Crystal & Symmetry & Case & experiment & Functional & Remark & Result \\
\hline
CdHgSTe (112̄0) surface & R3m & 6.6 Å thin film & - & GGA-PBEsol & - & mean NN distance 2.558 Å; film thickness (nucleus to nucleus) 5.003 Å; minimum atomic pair distance r_min 2.452 Å \\
zinc-blende BeTe (1 1 0) surface & - & 9.9 Å thin film & - & DFT-LDA & - & E_vac − E_CBM 3.93 eV \\
MgZnSe2 & R3m & - & - & PBEsol+D3 & - & reciprocal of the direction-averaged inverse hole effective mass 0.328 m_e; Voigt–Reuss–Hill shear modulus 17.95 GPa; Hill Young's modulus E_H 48.87 GPa; elastic constant C11 87.85 GPa; elastic constant C12 45.39 GPa \\
MoSn₂S₆ & R3̄ & freestanding sheet, 2 layers thick & - & HSE & - & calculated electronic band gap 0.00 eV \\
MgZnO₂ (101̄0) surface & R3̄m & 4.3 Å thin film & - & GGA-PBEsol & - & E_vac − E_CBM 3.19 eV \\
epsilon-Cu₃Sn (1 0 0) surface & Pmmn & 6.4 Å thin film & - & GGA-PBE & doubtful & electronic DOS in a window of about ±0.2 eV centered on the Fermi energy 0.360 states/eV per atom \\
S (0 0 1) surface & Cmmm & 15.5 Å thin film & - & DFT-LDA & - & specific surface energy 0.39 J/m² \\
Ta2WMo2 & Fmmm & (010) surface, 6.8 Å film & - & r²SCAN & doubtful: it includes the strain energy of another functional's geometry & specific surface energy 2.97 J/m² \\
SnTiO₄ (1 1 0) surface & I4₁md & 4.7 Å thin film & - & rigid-ion Morse (force field) & - & specific surface energy 1.95 J/m² \\
Mg₂CdZn₂O₅ & Cm & neutral antisite Cd on the Zn sublattice (Cd_Zn) (site 1 of 2), 30-atom supercell, elemental reference states & - & PET-MAD-S 1.6 (machine-learned potential) & - & formation energy 1.06 eV \\
ScTaC2 & R-3m & (11-20) surface, 6.3 Å film & - & GGA-PBE & - & workfunction 3.54 eV \\
Ta2NbB2 & P4/mbm & - & - & PET-OMat-S (machine-learned potential) & - & θ_D from the mean sound velocity 504.3 K \\
K4ZnP2 & R-3m & neutral Zn vacancy, under +1% of biaxial strain in the (0001) plane, 28-atom cell, from the pure elements & - & r²SCAN & doubtful: it includes the strain energy of another functional's geometry & formation energy 2.09 eV \\
quartz-type GeO₂ (0001) surface & - & 9.5 Å thin film & bulk GeO2 (hexagonal, quartz type, P3121): band gap = 6.6 eV & HSE & - & calculated electronic band gap 5.20 eV \\
LaCoSi & P4/nmm & neutral antisite Co on the Si sublattice (Co_Si), 24-atom supercell & - & GGA-PBEsol & - & electronic DOS in a window of about ±0.4 eV centered on the Fermi energy 0.850 states/eV per atom \\
SnCdSSe & R3m & - & - & rev-vdW-DF2 & - & V/N 29.0 Å3/atom \\
NbNiSi & F-43m & (110) surface, 10.0 Å film & - & WC & - & workfunction 4.39 eV \\
BaS & P63/mmc & (11-20) surface, 6.6 Å film & BaS (cubic, Fm-3m): electron affinity = 0.84 eV (800 K) & HSE06@PBE & - & E_vac − E_CBM 1.96 eV \\
BaAg2GeSe4 & I222 & - & - & GGA-PBEsol & - & incompressibility 39 GPa \\
Mo₃Re & Pm3̄n & - & Mo0.75Re0.25 (alloy, Im-3m): Debye temperature = 405 K (calorimetric, low-temperature specific heat) & SevenNet-0 (machine-learned potential) & - & ν_H 0.385; v_L (polycrystal) 5.777 km s⁻¹; shear sound speed (polycrystalline) 2.494 km s⁻¹; θ_D from the mean sound velocity 334.1 K \\
CaGeSi & R3m & - & - & GGA-PBE & - & cell parameter a 3.923 Å; c-axis length 15.83 Å; volumetric mass density 3.325 g/cc; mean NN distance 2.694 Å; minimum atomic pair distance r_min 2.496 Å \\
CrB-type CaSi (0 0 1) surface & Cmcm & 7.8 Å thin film & - & PW91 & - & calculated electronic band gap 0.00 eV \\
Sc₂ZnAl & Fm3̄m & - & - & LDA (VWN) & - & electronic DOS in a window of about ±0.2 eV centered on the Fermi energy 0.630 states/eV per atom; average band velocity magnitude at E_F 3.259 10⁵ m/s \\
LiFeP & P4/nmm & Cu at the Fe position (Cu_Fe), 1/8 substitution & - & r²SCAN & - & electronic DOS in a window of about ±0.4 eV centered on the Fermi energy 0.350 states/eV per atom \\
In₃Ga₃S₂Se₄ & Cm & - & - & PBE+D3 & - & calculated electronic band gap 0.65 eV \\
Ga₃Al₂P₄As (0 1 0) surface & Cm & 3.9 Å thin film & - & WC & - & IP 5.69 eV \\
WMoGeSi₃ (1 1 0) surface & P4mm & 4.6 Å thin film & - & GGA-PBEsol & - & mean NN distance 2.528 Å; film thickness (nucleus to nucleus) 2.516 Å; minimum atomic pair distance r_min 2.489 Å \\
Hf₂GeSi₃ (1 0 0) surface & C2 & 8.8 Å thin film & - & r²SCAN & - & workfunction 4.06 eV \\
CuAl6 & C2/m & (100) surface, 16.8 Å film & - & DFT-LDA & - & workfunction 4.28 eV \\
wurtzite CuI & - & - & CuI (cubic (Td)): band gap = 3.12 eV (single crystal, direct) & PW91 & - & calculated electronic band gap 1.43 eV \\
InGa₂AlP₄ (0 1 0) surface & Cm & 7.8 Å thin film & - & GGA-PBEsol & - & mean NN distance 2.349 Å; film thickness (nucleus to nucleus) 6.541 Å; minimum atomic pair distance r_min 2.294 Å \\
In₃P₂As & P3m1 & neutral In vacancy defect (Vac_In) (next to 1 As and 3 P), 24-atom supercell, elemental reference states & - & PBEsol+D3 & doubtful: it includes the strain energy of another functional's geometry & formation energy 3.84 eV \\